Calculated properties

At the GW (G0W0@r2SCAN) level, MgCdTe₂ (No. 115) shows a calculated band gap of 2.69 eV.

According to r2SCAN+rVV10, Nb2ZnC (P63/mmc) has a calculated band gap of 0.00 eV.

According to GW (G0W0@LDA), GeSi₂ (No. 164) ((0001) biaxial strain, ε = +3%) has a calculated band gap of 0.64 eV.

According to r2SCAN0, Ge2STe (R3m) (at 2 GPa) has a calculated band gap of 1.26 eV.

At the HSE06 level, indium(I) selenide (No. 164) (lattice parameters set to In₂Te values) shows a calculated band gap of 0.00 eV.

At the r²SCAN level, diamond cubic tin ((111)-plane biaxial strain: +2%, cell clamped out of plane) shows a calculated band gap of 0.00 eV. In experiments on unstrained Sn (Fd-3m), the band gap is 0 eV (at an unstated temperature).

At the mTASK level, AgCu (No. 221) shows a calculated band gap of 0.00 eV.

According to r2SCANh, CdInSbTe (No. 160) has a calculated band gap of 0.89 eV.

At the DD-r2SCANH+SOC level, In₂GaAsP₂ (No. 119) shows a calculated band gap of 1.21 eV.

According to HISS, RhPtNiAl₃ (No. 156) has a calculated band gap of 0.00 eV.

According to HSE06, CuSbSe2 (Pnma) (on the lattice of CuSbS2) has a calculated band gap of 0.94 eV. Experimentally, CuSbSe2 (orthorhombic, Pnma) has an optical gap of 1.05 eV (single crystal, solvothermally grown).

According to HSE06, CaC2N2Se2 (C2/c) (+1.2% uniaxial strain along [010]) has a calculated band gap of 4.06 eV.

According to ωB97X, HfOS (P4/nmm) has a calculated band gap of 6.73 eV.

At the r2SCAN+rVV10 level, V₂Co₃Al (No. 123) shows a calculated band gap of 0.00 eV.

According to HSE06, SrSn₂Te₃ (No. 164) (lattice parameters set to CaSn₂Te₃ values) has a calculated band gap of 0.96 eV.

According to GGA-PBEsol, V₅Pd (No. 123) (lattice parameters set to Ti₅Pd values) has a calculated band gap of 0.00 eV.